Simulation summary

When Nb$_3$SI$_4$Cl$_3$ [No. 156] is calculated with r²SCAN+rVV10, the formation energy is -1.15 eV per atom.

We ran r2SCAN on NiAs-type AlAs and found that its mean Bader basin volume (Al) is 6.7 Å³ and its mean Bader basin volume (As) is 29.5 Å³.

When Ag$_4$SF$_3$ [No. 13] is calculated with r2SCAN, the permittivity at 633 nm (ε1) is 4.3 and the permittivity at 633 nm (ε2) is 2.7.

We ran r2SCAN on Pt$_8$Cu$_2$Al [No. 12] and found that its absorption of a small sphere in water (400 to 700 nm) is 13 μm²/μm³ and its absorption of a small sphere in water (700 to 1350 nm) is 2.8 μm²/μm³.

We ran HSE06 on TaPtAl [No. 107] and found that its calculated band gap is 0.00 eV.

We ran r2SCAN on 6H-perovskite Ba3NdRu2O9 [P6_3/mmc] (remark: 4f levels left out) and found that its energy above hull is 0.0 meV/atom, its density is 6.55 g/cm³ and its net moment without 4f moments is 0.00 μB per formula unit.

We ran r2SCAN on PtSc$_6$O$_{12}$ [No. 148] and found that its volume is 11.3 Å³ per atom.

We ran r2SCAN on Li$_4$AgAl [No. 71] and found that its unscreened plasma energy of free electrons is 5.52 eV, its least unscreened plasma energy over polarisations is 4.24 eV, its lowest plasmon is 9.79 eV, its plasmonic quality −ε1/ε2 at 633 nm is 1.5, its sunlight absorbed by an opaque piece is 24 % and its daylight through a 10 nm film is 45 %.

When Ca2Nb2O7 [Cmc21] is calculated with r2SCAN, the volume is 13.0 Å³ per atom. Measurements on Ca2Nb2O7 (Pna21) find a volume of 12.72 Å³/atom (diffraction).

When MgIn$_3$Sn$_2$ [No. 65] is calculated with r2SCAN, the electrons per atom (filled shells, Sn 5p) is 2.5 and the band centre from the Fermi level (filled shells, Sn 5p) is -3.09 eV.

When Ca2PdSn8 [P4/mmm] is calculated with r2SCAN, the mean Bader basin volume (Ca) is 14.4 Å³, the mean Bader basin volume (Pd) is 20.7 Å³ and the mean Bader basin volume (Sn) is 29.1 Å³.

When tvalchrelidzeite (Hg$_3$SbAsS$_3$) is calculated with r²SCAN+rVV10 shifted to the HSE06 gap, the calculated onset above band gap is 0.36 eV, the onset of direct absorption at 10 per μm is 2.66 eV, the direct absorption at 589 nm is 0.17 per μm and the efficiency of an ideal solar cell 0.5 μm thick by direct absorption is 15.0 %.

When FrTlS$_4$ [No. 1] is calculated with r²SCAN+rVV10, the mean Bader charge (Fr) is 0.83 e, the mean Bader charge (Tl) is 0.58 e and the mean Bader charge (S) is -0.35 e.

When Ca3Mg5 [Cmmm] is calculated with r2SCAN, the elastic constant (C11) is 34.3 GPa, the elastic constant (C12) is 25.8 GPa, the elastic constant (C13) is 25.1 GPa, the elastic constant (C22) is 56.1 GPa, the elastic constant (C23) is 1.5 GPa and the elastic constant (C33) is 59.8 GPa.

When Sr$_2$Pd$_3$ [No. 71] is calculated with r2SCAN, the elastic constant (C44) is 17.6 GPa, the elastic constant (C55) is 14.1 GPa and the elastic constant (C66) is 40.5 GPa.

When LiHgAs [No. 70] is calculated with r2SCAN, the distance to the next valence band is 0.00 eV.

We ran r2SCAN on TiPt6Sn [P4/mmm] and found that its states at Fermi level with spin-orbit coupling is 0.29 per eV per atom.

When La$_6$MgIn$_5$ [No. 65] is calculated with r2SCAN, the interband ε2 (3 eV) is 9.9 and the interband ε2 (5 eV) is 5.2.

When Rb3InI4 [Cmmm] is calculated with r²SCAN+rVV10, the nearest neighbours (In–I) is 3.53 Å and the nearest neighbours (Rb–I) is 3.60 Å.

When orthorhombic Li$_2$FeCl$_4$ [No. 74] is calculated with r²SCAN+U, the formation energy is -1.70 eV per atom.

When TbPdIn [No. 189] is calculated with r2SCAN, the interband ε2 (3 eV) is 11 and the interband ε2 (5 eV) is 6.8.

We ran r2SCAN on La$_2$RhPt$_4$Ga$_3$ [No. 115] and found that its electrons per atom (filled shells, Pt 5d) is 8.9, its band centre from the Fermi level (filled shells, Pt 5d) is -3.69 eV, its electrons per atom (filled shells, Ga 4s) is 1.2, its band centre from the Fermi level (filled shells, Ga 4s) is -7.02 eV, its electrons per atom (filled shells, Ga 4p) is 2.1 and its band centre from the Fermi level (filled shells, Ga 4p) is -3.44 eV.

We ran HSE06 on NaLaGa4S8 [Fddd] and found that its calculated band gap is 3.22 eV.

We ran r2SCAN on Na$_3$BiHg$_2$O$_6$ [No. 12] and found that its formation energy is -1.12 eV per atom.

When Ca$_3$Mg$_2$Cu$_2$P$_4$ [No. 164] is calculated with r2SCAN, the gap slope with pressure is -18.5 meV/GPa, the calculated gap slope with log volume is 1.28 eV, the calculated least direct gap slope with log volume is -0.13 eV and the hydrostatic bulk modulus is 69.2 GPa.

We ran r²SCAN+rVV10 on Ba$_8$As$_5$F [No. 82] and found that its density is 5.22 g/cm³.

When InAsSe$_3$ [No. 36] is calculated with r²SCAN+rVV10, the hole mass (along a) is 0.33 m_e, the hole mass (along c) is 0.59 m_e and the hole mass (along b) is 3.1 m_e.

We ran r2SCAN on Zr2TaRh3 [Immm] (remark: metallic, and in good metals electrons carry most of the heat) and found that its bulk over shear modulus is 2.99, its longitudinal sound speed is 5.14 km/s, its transverse sound speed is 2.47 km/s, its mean sound speed is 2.78 km/s, its Debye temperature is 318 K and its minimum lattice thermal conductivity is 0.83 W/(m K).

We ran r2SCAN on Au$_2$RhIn [No. 119] and found that its nearest neighbours (Au–Au) is 2.86 Å, its nearest neighbours (Au–In) is 2.86 Å and its nearest neighbours (Au–Rh) is 2.86 Å.

We ran r²SCAN+rVV10 on Ti3SbTe3 [P63/m] and found that its nearest neighbours (Ti–Te) is 2.75 Å and its nearest neighbours (Ti–Sb) is 2.80 Å.

When Rh$_3$Pd$_2$Ga$_3$ [No. 71] is calculated with r2SCAN, the electrons per atom (filled shells, Rh 4d) is 8.4, the band centre from the Fermi level (filled shells, Rh 4d) is -2.50 eV, the electrons per atom (filled shells, Pd 4d) is 9.3, the band centre from the Fermi level (filled shells, Pd 4d) is -2.92 eV, the electrons per atom (filled shells, Ga 4s) is 1.0 and the band centre from the Fermi level (filled shells, Ga 4s) is -7.60 eV.

We ran r2SCAN on YRhPdSi2 [I-4m2] and found that its field gradient Vzz (Y) is -0.55 ×10²¹ V/m², its field gradient's asymmetry (Y) is 0.00, its field gradient Vzz (Rh) is -2.18 ×10²¹ V/m², its field gradient's asymmetry (Rh) is 0.00, its field gradient Vzz (Pd) is 1.59 ×10²¹ V/m² and its field gradient's asymmetry (Pd) is 0.00.